DFT results

Crystal  Space group  Case  Theory  Calculated band gap [eV]  experiment
monoclinic Sr<sub>4</sub>P<sub>2</sub>ClBr  #10  -  RS-DDH  2.62  -
tetragonal TiIr  -  -  HSE12  0.00  TiIr (phase not stated): band gap 0 eV (a metal, no gap)
orthorhombic PtAu (100) surface  #65  thickness t = 5.6 Å  HSE06 hybrid DFT  0.00  bulk Au0.5Pt0.5 (alloy): band gap 0 eV (metallic, no gap)
Ti4NbRu5  P4/mmm  (110) surface, 4.3 Å film  HSE06 hybrid DFT  0.00  -
D022 WNi<sub>3</sub> (100) surface  -  thickness t = 8.9 Å  HSE06 hybrid DFT  0.00  -
orthorhombic ZrCoGe (001) surface  #62  thickness t = 7.1 Å  r2SCAN meta-GGA  0.00  -
monoclinic Hf<sub>2</sub>CuGe<sub>2</sub> (100) surface  #12  thickness t = 8.9 Å  r2SCAN+SOC  0.00  -
rhombohedral ScInSe<sub>2</sub>  #166  -  GW (G0W0 from r2SCAN)  0.59  -
cubic RhCo<sub>3</sub>  #221  -  PBEsol+DMFT  0.00  -
ZnIn2SiN4  I-42m  -  HSE06 hybrid DFT  2.18  -
rhombohedral NaCrSe<sub>2</sub>  #160  -  DFT (PBEsol)  0.67  -
AlGaTe5  P1  -  DFT-LDA  0.58  -
monoclinic Ti<sub>3</sub>Se<sub>4</sub>  #12  -  HISS  0.00  band gap 0 eV (metallic, no gap)
rhombohedral Ba<sub>3</sub>SrPt<sub>3</sub> (11-20) surface  #148  thickness t = 9.3 Å  HSE06 hybrid DFT  0.00  -
monoclinic Y<sub>4</sub>CoAg (100) surface  #15  thickness t = 4.1 Å  HISS  0.00  -
orthorhombic HfAs  #63  -  HISS  0.00  -